{"formula": "WSSe", "sg": "P3m1", "xc": "rev-vdW-DF2", "mass density [g/cm^3]": 8.505, "mean nearest-neighbor separation [Å]": 2.473, "unit-cell parameter a [Å]": 3.238, "c-axis length [Å]": 6.341, "average W-site bond length (6 nearest neighbors) [Å]": 2.497}
{"formula": "Pt4Pd3NiSi8", "sg": "Pm", "case": "+1% biaxial strain in the (001) plane", "xc": "r²SCAN", "remark": "doubtful", "energy relative to the unstrained structure [meV/atom]": 2.694}
{"formula": "Zn3SeTe2", "sg": "I-4m2", "xc": "MACE-MPA-0 (machine-learned potential)", "ΔH_f [eV per atom]": -0.55}
{"formula": "ordered W0.25Mo0.75N", "sg": "P63mc", "case": "at 7.5 GPa", "xc": "PBEsol", "density of states N(E) averaged over approximately E_F ± 0.4 eV [states/eV per atom]": 0.395}
{"formula": "FePdCo2", "sg": "I4/mmm", "case": "(001) in-plane biaxial strain of -1.2%", "xc": "CHGNet 0.3.0 (machine-learned potential)", "V/N [Å³/atom]": 12.3}
{"formula": "TiTa", "sg": "Pmmn", "xc": "PBE", "V/N [Å³/atom]": 17.9}
{"formula": "Pt3S2Se4", "sg": "P-3m1", "case": "+1.5% uniaxial strain along [11-20], other dimensions held", "xc": "PBE+D3(BJ)", "mean nearest-neighbor separation [Å]": 2.476, "d_min(Pt–first shell) [Å]": 2.436, "largest Pt–ligand distance in the first coordination shell [Å]": 2.523}
{"formula": "In", "sg": "Im-3m", "case": "ε_[111] = +1%, uniaxial", "xc": "PBEsol", "density of states N(E) averaged over approximately E_F ± 0.2 eV [states/eV per atom]": 0.451, "mean magnitude of the group velocity on the Fermi surface [10⁵ m/s]": 15.29, "energy relative to the unstrained structure [meV/atom]": 0.366, "σ (uniaxial, tension positive) [GPa]": 0.361}
{"formula": "GaAl3O6", "sg": "Cm", "case": "-1% biaxial strain in the (100) plane", "xc": "PBE", "reciprocal of the direction-averaged inverse hole effective mass [mₑ]": 3.785, "energy relative to the unstrained structure [meV/atom]": 1.841, "mean in-plane stress (negative in compression) [GPa]": -2.937}
{"formula": "YScCo2Ga10", "sg": "Pmmm", "xc": "r²SCAN", "remark": "doubtful: it includes the strain energy of another functional's geometry", "ΔH_f [eV per atom]": -0.44}
{"formula": "Hf5NbC3N3", "sg": "P3m1", "case": "+1% equibiaxial strain in (0001), other strain components zero", "xc": "PBE", "density of states N(E) averaged over approximately E_F ± 0.4 eV [states/eV per atom]": 0.262, "energy relative to the unstrained structure [meV/atom]": 4.412, "mean in-plane stress (negative in compression) [GPa]": 6.006}
{"formula": "Ru", "sg": "Fm-3m", "observed": "Ru (P63/mmc): volume = 13.57 Å³/atom (diffraction)", "xc": "r²SCAN", "V/N [Å³/atom]": 13.6}
{"formula": "InGa2Al2P5", "sg": "R3m", "case": "-3% biaxial strain in the (11-20) plane", "xc": "PBEsol", "unit-cell parameter a [Å]": 3.847, "c-axis length [Å]": 46.64, "mass density [g/cm^3]": 3.764, "mean nearest-neighbor separation [Å]": 2.332, "d_min(P–first shell) [Å]": 2.308, "largest P–ligand distance in the first coordination shell [Å]": 2.486}
{"formula": "MgAg2SiS4", "sg": "Pmn21", "xc": "r²SCAN+D4", "computed electronic band gap [eV]": 2.19}
{"formula": "Fe2Co2PtNi3", "sg": "P4mm", "xc": "PBEsol", "density of states N(E) averaged over approximately E_F ± 0.2 eV [states/eV per atom]": 0.727, "near-E_F spin polarization [%]": -52.51, "maximum local spin moment [Bohr magnetons]": 2.884}
{"formula": "Lu4Ni13C4", "sg": "Cmmm", "xc": "PBE", "ΔH_f [eV per atom]": -0.36}